RhO(OH) in P212121, spin-unpolarized | r2SCAN+rVV10 | density 6.95 g cm⁻³ | cohesive energy 4.53 eV per atom
NaLi5(CO3)3 in P1, compare: mixture | DFT (LDA) | volume in the local-density approximation 9.15 Å³ per atom | LDA formation energy -2.116 eV per atom
1T-MnO2 in P-3m1 | hybrid DFT (HSE06) | calculated Eg (direct) 3.58 eV; vs experimental value: MnO2 (β, P42/mnm): band gap = 0.26 eV
Ru2ClF5 in C2 | r2SCAN+rVV10 | formation energy from the elements -1.66 eV per atom
half-Heusler LiCaP | r2SCANh | volume per atom 22.8 Å³ per atom
CeLuIr4Si4 in P4/mmm | DFT (PBE) | formation energy from the elements -1.03 eV per atom
Ta2OsIr in I4/mmm | DFT (r2SCAN) | total magnetic moment per atom 0.00 μ_B/atom
Li4Ag2Sb4S9 in C2/m | DFT (r2SCAN) | formation energy from the elements -0.61 eV per atom
Cs2MoCl4 in P4/mmm | hybrid DFT (HSE06) | calculated electronic band gap 3.38 eV
Na5(BF4)2F3 in P3 | DFT (r2SCAN) | density 2.37 g cm⁻³ | cohesive energy 4.52 eV per atom
ordered Mg0.75Cd0.25S in I-42m | HSEsol | calculated electronic band gap 3.75 eV
Co7Pd in P4/mmm | DFT (r2SCAN) | rigidity modulus 78 GPa | Young's modulus 206 GPa
CsCoFeO4 in P312 | r2SCAN+U | calculated electronic band gap 1.73 eV
RbCuTe in P63/mmc | DFT (PBE) | total magnetic moment per atom 0.00 μ_B/atom
AcGe in Cmcm | DFT (r2SCAN) | density 8.17 g cm⁻³ | E_compound − E_competing phases 20 meV per atom | cohesive energy 4.52 eV per atom | density of states at the Fermi energy 0.51 per eV per atom
WSb2O6 in Pc | r2SCAN+D4 | volume per atom 14.0 Å³ per atom; vs experimental value: WSb2O6 (P-1): volume = 14.04 Å³/atom (295 K, diffraction)